DFT results

r2SCAN meta-GGA gives ZnNiO$_{2}$ (I4$_{1}$/amd) a magnetization M of 0.00 μB per atom.

HSE06 hybrid DFT gives chalcopyrite copper indium telluride a computed direct gap E$_{g}$^dir of 1.04 eV, a bandgap calculated with spin–orbit coupling (SOC) of 0.78 eV and a ρ$_{calc}$ of 5.89 g/cm³. In experiments on it, the band gap is 0.95 eV, the band gap is 0.95 eV (chalcopyrite, 298 K) and the density is 6.02 g/cm³ (chalcopyrite).

r2SCAN+rVV10 predicts that Ti2TaMo (F-43m) has a ρ$_{calc}$ of 9.26 g/cm³, a cohesive energy (E$_{coh}$) of 6.08 eV atom⁻¹ and a DOS at the Fermi level of 0.98 per eV per atom.

r2SCAN meta-GGA gives LiCo$_{2}$H$_{2}$ (P-3m1) a mean atomic volume of 7.7 Å³ per atom.

r2SCAN fit to orders predicts that Fe$_{2}$InCrS$_{6}$ (C2/c) (transition: Néel) has a Curie-Weiss temperature from energy mapping of -964 K.

r2SCAN+rVV10 predicts that BiCdO$_{2}$I (C2/m) has an enthalpy of formation of -1.18 eV atom⁻¹.

HSE06 hybrid DFT predicts that YMoI4Br2 (C2) has a computed direct gap E$_{g}$^dir of 3.08 eV.

DFT (PBE) gives dolomite-type SrSn(BO3)2 (R-3) an enthalpy of formation of -2.40 eV atom⁻¹.

DFT (PBE) predicts that calcite-type cobalt(II) carbonate has a magnetization M of 0.00 μB per atom.

r2SCAN meta-GGA gives SrFe$_{2}$N$_{3}$ (Cmc2$_{1}$) a min(E$_{non}$-FM) − E$_{FM}$ of -356 meV per magnetic atom.

HSE06 hybrid DFT gives Hg2InF5 (C2/m) a computed band gap E$_{g}$ of 3.56 eV.

HSE06 hybrid DFT predicts that PbHfF$_{6}$ (Fm-3m) has a mean atomic volume of 22.4 Å³ per atom.

r2SCAN+U+rVV10 gives MnFeO$_{2}$ (C2/m) a magnetization M of 0.00 μB per atom.

r2SCAN+rVV10 gives cesium auride (Pm-3m) a ρ$_{calc}$ of 7.45 g/cm³, an energy above the convex hull of competing phases of -15 meV/atom and a cohesive energy (E$_{coh}$) of 2.61 eV atom⁻¹. As measured, it has a density of 7.065 g/cm³ (CsCl type).

PBE+U predicts that CoCrO(AsO$_{4}$) (C2/c) has a magnetization M of 0.00 μB per atom.

r2SCAN meta-GGA predicts that CaZn$_{2}$Al$_{2}$ (I4/mmm) has an enthalpy of formation of -0.34 eV atom⁻¹.

r2SCAN+rVV10 predicts that CsBiTiS$_{4}$ (P2$_{1}$) has an enthalpy of formation of -1.16 eV atom⁻¹.

r2SCAN meta-GGA predicts that NaMoF$_{4}$ (P2/c) has a largest local moment of 1.62 μB, a saturation magnetization of 0.00 T and a min(E$_{non}$-FM) − E$_{FM}$ of -4.2 meV per magnetic atom.

r2SCAN meta-GGA gives fergusonite cerium niobate a mean atomic volume of 13.6 Å³ per atom. In the lab, it shows a volume of 13.52 Å³/atom (diffraction).

DFT (PBE) gives Zr3B2N2 (R-3m) a magnetization M of 0.00 μB per atom.

r2SCAN meta-GGA gives Ba4NBr4F (I222) a mean atomic volume of 32.6 Å³ per atom.

r2SCAN+rVV10 gives K$_{4}$CrSe$_{2}$Cl$_{3}$ (R-3m) (remark: the magnetic order is undecided) a magnetization M of 0.30 μB per atom.

r2SCAN meta-GGA gives Ca$_{3}$SnS$_{4}$ (Pmn2$_{1}$) a ρ$_{calc}$ of 3.21 g/cm³, an energy above the convex hull of competing phases of 33 meV/atom and a cohesive energy (E$_{coh}$) of 4.60 eV atom⁻¹.

r2SCAN+U predicts that AgNi(SO$_{4}$)$_{2}$ (P-1) has a computed direct gap E$_{g}$^dir of 0.82 eV.